Formula & Symmetry & System & Functional & Remark & Result & observed \\
\hline
Ti2HfCN2 & Imm2 & (010) surface, 6.5 Å film & PBE & - & work function 2.82 eV & - \\
MgZnSSe & P3m1 & Cl substituting for Se, 1 in 9 & MACE-MPA-0+D3(BJ) (machine-learned potential) & - & substitution energy -0.27 eV & - \\
AlB2-type HfB2 & P6/mmm, no. 191 & neutral vacancy on the Hf sublattice, under +1.6% of biaxial strain in the (0001) plane, 24-atom cell & PBEsol & - & mean outward shift of the defect site's first shell of neighbours -0.005 Å; largest shift of a host atom 0.016 Å & - \\
Bi2 Sb2 Se1 Te5 & Cm, no. 8 & neutral vacancy on the Bi sublattice (site 1 of 2), 30-atom cell & r²SCAN+rVV10 & doubtful: the moment doesn't fit the electron count, so bands are partly filled on this k-mesh & net spin moment of the cell 0.656 μB; largest spin moment on one atom 0.087 μB & - \\
Co1 Cu1 Ni1 & P3m1, no. 156 & - & PBE & - & lattice constant a 2.501 Å; lattice constant c 6.204 Å & - \\
Mo3 Se8 W1 & P-6m2, no. 187 & neutral O interstitial, 36-atom cell, from the pure elements & r²SCAN+D3(BJ) & doubtful: the cells may differ in a second way, such as a distortion that only some of them made, so their differences needn't come from the stated change & defect formation energy 0.28 eV & - \\
baddeleyite (ZrO2) & - & (010) slab, 7.9 Å film & HSE06@PBE & - & calculated band gap 3.58 eV & bulk ZrO2 (P21/c): band gap = 5.5 eV \\
Al1 As2 In4 Sb3 (010) surface & Cm, no. 8 & 4.5 Å film & PBEsol & - & mean distance to the nearest neighbour 2.600 Å; distance between the film's outermost nuclei 3.263 Å; shortest distance between two atoms 2.441 Å & - \\